DFT results

Crystal; Space group; Case; Method; Volume [Å³/atom]; lab value
CoVO(AsO₄); No. 15; -; HSE; 11.8; -
La₅Nb₃N₁₀; No. 99; -; r²SCAN; 15.4; -
SrCaV₂O₆; No. 225; -; r²SCAN; 11.0; -
PbSbO₂Br; No. 63; -; r2SCAN+rVV10; 19.6; -
Li2B2S5; Cmcm; -; GGA-PBEsol; 19.2; volume 19.45 Å³/atom (diffraction)
dicalcium silicate; No. 70; -; r²SCAN; 13.1; Ca2SiO4 (P21/c): volume 14.02 Å³/atom (298 K, diffraction)
BiTiRuO₆; No. 149; -; r²SCAN; 12.6; -
La2VReO6; P21/c; -; r²SCAN; 12.6; -
LiZnScN₂; No. 156; -; r2SCAN+rVV10; 10.1; -
VSiP; No. 129; -; DFT-LDA; 12.7; -
MnBeGe; No. 194; -; r²SCAN; 12.8; -
Fe₇RhN; No. 123; -; r²SCAN; 11.7; -
ScVCl₄; No. 13; -; r2SCAN+U+rVV10; 22.4; -
LaNiSi; No. 109; -; r²SCAN; 20.4; -
AgHgOBr; No. 51; -; r2SCAN+rVV10; 21.8; -
zircon-type terbium vanadate; -; -; GGA-PBE; 13.8; volume 13.44 Å³/atom (diffraction)
GdRh₂GeSi; No. 107; -; GGA-PBE; 17.3; -
Na₂IrO₄; No. 15; -; r2SCAN+rVV10; 12.8; -
Li₅CuS₃; No. 38; -; HSE; 13.9; -
Li₂Pd₂O₃; No. 2; -; r²SCAN; 11.6; -
Pb2Th3O8; I4/mmm; -; r²SCAN; 16.7; -
CsRbV₂H₆; No. 187; -; r2SCAN+rVV10; 16.5; -
double perovskite strontium copper tellurate; -; -; r²SCAN; 12.6; volume 12.49 Å³/atom (diffraction)
lead(II) fluoride; No. 11; -; HSE; 18.5; PbF2 (Fm-3m): volume 18.02 Å³/atom (diffraction)
Ni₂PdBr₆; No. 12; -; r2SCAN+rVV10; 24.0; -
GaSi₂Se; No. 164; -; GGA-PBE; 24.6; -
lithium iron(III) oxide; No. 166; -; r2SCAN+U; 8.2; -
Ba2CaPoO6; Fm-3m; -; r2SCANh; 15.7; -
BaGaSnH; No. 156; -; GGA-PBE; 24.7; -
potassium permanganate; No. 160; spin polarization neglected; r²SCAN; 16.8; KMnO4 (Pnma): volume 16.20 Å³/atom (diffraction)
Ru₂AsP₃; No. 6; -; r²SCAN; 15.1; -
double perovskite Mn₂FeSbO₆; -; -; r2SCAN+U; 10.8; -